Compound  Space group  Case  Theory  Result  measured
Ti2Ni3Si  P63/mmc  -  PBEsol  cell volume per atom 12.2 Å^3/atom  -
Li2MgSnS4  I-4  -  the study of doping limits (r2SCAN, against HSE06's band edges)  EC − EF at the n-type doping limit 0.985 eV; p-type pinning energy relative to the VBM 1.21 eV  -
Zr2MoO4(PO4)2 (zirconium molybdenum phosphate)  Pbcn  -  r2SCAN  high-frequency dielectric constant ε∞ (r2SCAN) 3.08  -
G-phase Zr6Ni7Al16  -  -  r2SCAN  theoretical density 5.32 g cm⁻³; formation energy ΔEcp relative to the most competing phases -29 meV per atom; cohesive energy of the solid 4.96 eV per atom; density of states at the Fermi energy 0.43 per eV per atom  -
Na2MnCr2O6  C2/m  -  r2SCAN+U  bulk modulus B0 109 GPa  -
BiB15Se16  Cm  -  HSE06  computed Eg 1.83 eV  -
Li4Sc2O5  Cmmm  -  r2SCAN  shear modulus 89 GPa; Young's modulus E 218 GPa  -
Ti6ZnSb  Pm-3  (210) face  PBEsol  work function 3.92 eV  -
CaZnSi  P-6m2  (11-23) face  r2SCAN  surface formation energy 1.05 J/m2  -
Sr7Cu8GeO16  I4mm  -  r2SCAN+U  maximum local magnetic moment 0.56 Bohr magnetons; saturation magnetization 0.00 T; energy of the lowest non-ferromagnetic order relative to the ferromagnetic state -134.2 meV per magnetic atom  -
Ag2CuTaTe4  P-42m  -  r2SCAN+rVV10  shear modulus 14 GPa; Young's modulus E 36 GPa  -
ZnBe2S3  Fdd2  -  r2SCAN+rVV10  bulk modulus B0 92 GPa  -
monoclinic hafnium(IV) oxide  P21/c  -  LDA  bulk modulus B0 202 GPa  bulk modulus = 195 GPa (X-ray diffraction under pressure)
TiAl31Bi16Sb16  C2  -  HSEsol  theoretical density 5.34 g cm⁻³; formation energy ΔEcp relative to the most competing phases 45 meV per atom  -
orthorhombic vanadium hemicarbide  -  (111) face  r2SCAN  work function 3.58 eV  -
famatinite-type Cu3AsSe4  -  -  HSE06  computed Eg 0.00 eV  band gap = 0.88 eV (298 K)